First-principles data

Compound & Space group & Case & measured & Theory & Remark & Result \\
\hline
S2 Sb1 & C2/m & two-dimensional crystal, 2-layer & - & HSE06+D3 & - & calculated smallest direct gap 2.562 eV \\
Ag2 Ge1 S2 Se1(110) & Cmc2$_{1}$ & 6.0 Å thick film & - & DFT-PBEsol & - & calculated smallest direct gap 1.607 eV \\
Lu1 S3 Y1 & Cmcm & - & - & DFT-HSE06 & - & calculated smallest direct gap 2.025 eV \\
Mg1 O6 Ti3 & - & slab model of the (11$\bar{2}$0) surface, with a thickness of about 8 Å, orientation given in the ordered crystal's own axes & - & HISS & - & calculated smallest direct gap 1.014 eV \\
YbBr$_{2}$ (ytterbium(II) bromide) & Pnnm & - & - & sX-LDA & 4f levels left out & calculated smallest direct gap 5.249 eV \\
As4 Si1 Sn1 Zn2(100) & I$\bar{4}$2m & 14.2 Å thick film & - & HISS & - & calculated smallest direct gap 0.972 eV \\
Al1 Ga1 P1 Sb1(010) & Cm & 10.2 Å thick film & - & DFT-HSE06 & - & calculated smallest direct gap 1.664 eV \\
Mg1 Pb4 S4 Se1 & Imm2 & - & - & DFT-HSE06 & - & calculated smallest direct gap 1.213 eV; reciprocal of the direction-averaged inverse hole effective mass 0.229 m₀ \\
In1 Li1 Mg1 O3(010) & Imm2 & 8.6 Å thick film & - & HSEsol & - & calculated smallest direct gap 3.700 eV \\
CsAuC2 & P4/mmm & (110) surface, 6.7 Å film & - & HSEsol & - & calculated smallest direct gap 2.978 eV \\
GeAs$_{2}$ (germanium diarsenide) & Pbam & - & band gap = 1.06 eV & r2SCAN+D3(BJ)-ATM & - & calculated smallest direct gap 1.032 eV \\
Bi$_{2}$Se$_{3}$ (bismuth selenide) & P2$_{1}$/m & (100)-oriented surface, 21.7 Å thick film & bulk Bi2Se3 (tetradymite, R-3m): band gap = 0.27 eV (298 K) & DFT-HSE06 & - & calculated smallest direct gap 1.712 eV \\